{"formula": "Sr2MgSO6", "sg": "Fm-3m", "xc": "GGA-PBEsol", "volume [Å³ per atom]": 10.6}
{"formula": "Zn3Ga2Se6", "sg": "R3", "case": "+2% biaxial strain in the (10-10) plane, other dimensions held", "xc": "GGA-PBEsol", "mean electron mass [electron masses]": 0.12}
{"formula": "HgI", "sg": "I4/mmm", "experimental value": "band gap 2.37 eV (at 300 K, by optical absorption, on a single crystal)", "xc": "evGW@r2SCAN", "calculated band gap [eV]": 3.31}
{"formula": "C5H5NO", "sg": "P4_12_12", "case": "at 6 GPa", "xc": "rVV10", "hole mass (harmonic mean over directions) [m_e]": 2.365}
{"formula": "Sc2CoAl4Ge2", "sg": "I4/mmm", "case": "-2.4% biaxial strain in the (100) plane", "xc": "r2SCAN meta-GGA", "lattice constant c [Å]": 18.32, "density [g/cm³]": 4.583, "mean distance to the nearest neighbour [Å]": 2.500, "shortest distance from Ge to its first shell of neighbours [Å]": 2.680, "longest distance from Ge to its first shell of neighbours [Å]": 2.834, "strain normal to the (100) plane [%]": 1.143}
{"formula": "ZrHgS2", "sg": "R-3m", "xc": "r2SCAN meta-GGA", "calculated smallest direct gap [eV]": 0.483}
{"formula": "zincblende cadmium sulfide", "sg": "F-43m", "experimental value": "CdS (P63mc): bulk modulus 62 GPa", "xc": "GGA-PBEsol", "bulk modulus [GPa]": 62}
{"formula": "CsMg2Cu2As3", "sg": "Pmmm", "case": "at 1.5 GPa", "xc": "r2SCAN meta-GGA", "longest distance from Mg to its first shell of neighbours [Å]": 2.915, "change in volume [%]": -3.705}
{"formula": "In2TeSe", "sg": "P3m1", "case": "P3m1 order with 17% unlike pairs", "xc": "PET-MAD-S 1.6+D3(BJ) (machine-learned potential)", "shear modulus (Hill average) [GPa]": 14.90, "Young's modulus (Hill average) [GPa]": 37.76, "highest zone-centre vibration of the computed cell [cm⁻¹]": 219.3, "energy relative to the P-6m2 order with 33% unlike pairs [meV/atom]": 3.227, "Poisson's ratio (Hill average)": 0.267}
{"formula": "RuCu4Al2", "sg": "I4mm", "xc": "MACE-MPA-0 (machine-learned potential)", "volume [Å³ per atom]": 13.1}
{"formula": "Cd4HgTe2Se3", "sg": "Cm", "case": "+3% biaxial strain in the (100) plane", "xc": "SevenNet-l3i5 (machine-learned potential)", "energy relative to the unstrained cell [meV/atom]": 11.16, "mean in-plane stress, positive in tension [GPa]": 1.799}
{"formula": "Zr2VAl3", "sg": "R-3m", "case": "spins alternating (10-10) planes", "xc": "r2SCAN meta-GGA", "density of states within about 0.4 eV of the Fermi level [states/eV per atom]": 0.698, "largest spin moment on one atom [μB]": 1.571}
{"formula": "Zr2PtS4Se2", "sg": "Cm", "xc": "r2SCAN+D3(BJ)", "hole mass (harmonic mean over directions) [m_e]": 0.506}
{"formula": "Ag2SnGeSi2P6", "sg": "P1", "case": "P1 order with 50% unlike pairs", "xc": "HSE06 hybrid DFT", "remark": "doubtful: it includes the strain energy of another functional's geometry", "energy relative to the P1 order with 71% unlike pairs [meV/atom]": -1.791}
{"formula": "NbRh2Zn", "sg": "I4/mmm", "case": "+5.4% shear strain between [001] and [110]", "xc": "GGA-PBEsol", "reflectance at 589 nm [%]": 57.13, "refractive index at 589 nm": 4.747, "extinction coefficient at 589 nm": 3.357, "refractive index at 193 nm": 1.014}
{"formula": "Au3In2", "sg": "P-3m1", "case": "-0.8% biaxial strain in the (10-10) plane", "xc": "HSE06 hybrid DFT", "volume [Å³ per atom]": 21.2}